DFT results

Q: What does DFT-r2SCAN give for orthorhombic ordered Sn0.6Si0.4 (Imm2)?
A: The volume is 28.3 Å³ per atom.

Q: What does DFT (LDA) give for cubic V4Co3Os (Im-3m)?
A: The volume is 11.8 Å³ per atom.

Task: estimate the DFT-r2SCAN result for tetragonal CoPtCu2 (I4/mmm).
Answer: volume 12.6 Å³ per atom

Task: estimate the PET-OMAD-S (machine-learned potential) result for trigonal BeZn2SeTe2 (P3m1).
Answer: volume 24.1 Å³ per atom

Q: What does PET-OMat-S (machine-learned potential) give for monoclinic GeSi5 (P21/m)?
A: The volume is 20.9 Å³ per atom.

Task: estimate the DFT-r2SCAN result for orthorhombic ordered Sn0.5Si0.5O2 (Pmmm).
Answer: volume 10.1 Å³ per atom

Q: What does SevenNet-l3i5 (machine-learned potential) give for trigonal BaSr4Ta4O15 (P3m1)?
A: The volume is 14.0 Å³ per atom.

Task: estimate the DFT-r2SCAN result for trigonal RbLiSnCl6 (P312).
Answer: volume 29.9 Å³ per atom

Task: estimate the DFT-PBEsol result for NaAlF4 (Cmcm).
Answer: volume 12.0 Å³ per atom
As measured, it has a volume of 11.84 Å³/atom (diffraction).

Q: What does rSCAN give for cubic Au3VSe4 (P-43m)?
A: The volume is 27.6 Å³ per atom.

Task: estimate the PET-OMat-S (machine-learned potential) result for monoclinic SnGe4Si7 (Cm).
Answer: volume 22.6 Å³ per atom

Q: What does DFT-r2SCAN give for hexagonal Ag3In (P63/mmc)?
A: The volume is 18.3 Å³ per atom.
As measured, Ag3In (Pm-3m) has a volume of 17.79 Å³/atom (diffraction).

Task: estimate the DFT-r2SCAN result for monoclinic Ag2Hg4InGaSe8 (Pm).
Answer: volume 28.0 Å³ per atom

Q: What does DFT-PBEsol give for hexagonal NbMnAs (P-62m) (remark: not the ground state)?
A: The volume is 14.1 Å³ per atom.

Q: What does MACE-MPA-0 (machine-learned potential) give for orthorhombic HfVSi (Fmmm)?
A: The volume is 15.9 Å³ per atom.

Q: What does PET-MAD-S 1.6 (machine-learned potential) give for W2C3 (Imm2)?
A: The volume is 11.8 Å³ per atom.